Calculated properties

Compound & Symmetry & System & experiment & Functional & Result \\
\hline
Zr2Ti2CoPt & C2/m & -2% biaxial strain in the (100) plane & - & GGA-PBEsol & calculated bandgap energy 0.00 eV \\
Ta8Nb2C5 & C2/m & - & - & r²SCAN & DOS within ~0.4 eV of E$_{F}$ 0.262 states/eV per atom \\
WC-type TaN & - & uniaxial strain ε = +1.2% along [0001] & - & GGA-PBE & lowest optical phonon frequency at Γ (imaginary shown as negative) 501.0 cm^-1 \\
MgZn3O4 & P3m1 & +3% biaxial strain in the (0001) plane & - & GGA-PBE & CBM effective mass 0.19 m0 \\
alpha-CsSb & P212121 & - & volume = 46.16 Å³/atom (diffraction) & DFT-LDA & average volume per atom 43.9 Å³/atom \\
MgCdZn2O4 & R3m & +0.75% biaxial strain in the (0001) plane & - & SevenNet-0 (machine-learned potential) & average volume per atom 13.6 Å³/atom \\
Hf$_{2}$ZrN$_{2}$ & R$\bar{3}$m, no. 166 & -2.4% (10$\bar{1}$0) biaxial strain & - & GGA-PBE & ε$_{⊥}$ (normal to the (10$\bar{1}$0) plane) 1.544 % \\
Tc & Fm-3m & - & Tc (P63/mmc): bulk modulus = 281 GPa & GGA-PBE & incompressibility 300 GPa \\